| formula | space group | system | theory | remark | result | observed |
|---|---|---|---|---|---|---|
| molybdenum(IV) telluride | P6<sub>3</sub>mc | - | HSE06 hybrid DFT | doubtful: it includes the strain energy of another functional's geometry | heat of formation -0.1 eV atom⁻¹ | MoTe2 (P21/m): formation enthalpy = -84 kJ/mol (powder, 298.15 K, quoted from O'Hare and Hope) |
| Sc<sub>2</sub>Mo<sub>2</sub>BC<sub>2</sub> | P1 | - | vdW-DF-cx | - | D(E) averaged from about 0.4 eV below to about 0.4 eV above E<sub>F</sub> 0.487 states/eV per atom | - |
| SrCuTeO<sub>6</sub> | P312 | - | r2SCAN meta-GGA | - | total magnetic moment per atom 0.1 μ_B/atom | - |
| V<sub>2</sub>TiS<sub>4</sub>Se<sub>2</sub> | P3m1 | - | rev-vdW-DF2 | - | theoretical band gap E<sub>g</sub> 0.0 eV | - |
| gallium orthovanadate | P1 | - | DFT (PBEsol) | - | cell volume per atom 12 Å³ per atom | - |
| Ru<sub>2</sub>NiAl<sub>2</sub> | I4mm | -2.4% uniaxial strain along [001] | LAK | - | D(E) averaged from about 0.2 eV below to about 0.2 eV above E<sub>F</sub> 0.929 states/eV per atom | - |
| ordered Sn<sub>0.8</sub>Ge<sub>0.2</sub>Te | I4/mmm | - | DFT (PBEsol) | - | Voigt–Reuss–Hill shear modulus 29.85 GPa; Hill-averaged Young's modulus 74.14 GPa; elastic tensor component C<sub>11</sub> 86.89 GPa; elastic tensor component C<sub>12</sub> 55.62 GPa; elastic tensor component C<sub>13</sub> 2.07 GPa; elastic tensor component C<sub>33</sub> 137.8 GPa | - |
| Ta<sub>2</sub>NbWCo<sub>8</sub> | P-4m2 | - | SevenNet-0 (machine-learned potential) | - | cell volume per atom 13 Å³ per atom | - |
| NbVRu3Pb2 | R3m | on the lattice of NbVRu3Ge2 | AM05 | - | D(E) averaged from about 0.2 eV below to about 0.2 eV above E<sub>F</sub> 0.125 states/eV per atom | - |
| CaV<sub>2</sub>In<sub>4</sub> | I4/mmm | - | DFT (PBEsol) | not the ground state | heat of formation -0.1 eV atom⁻¹ | - |
| HfCr<sub>2</sub>AlC<sub>2</sub> | P6<sub>3</sub>/mmc | - | r2SCAN+rVV10 | - | heat of formation -0.4 eV atom⁻¹ | - |
| CaSO | Imm2 | - | r2SCAN+D3(BJ)-ATM | - | electron effective mass 0.49 m_0 | - |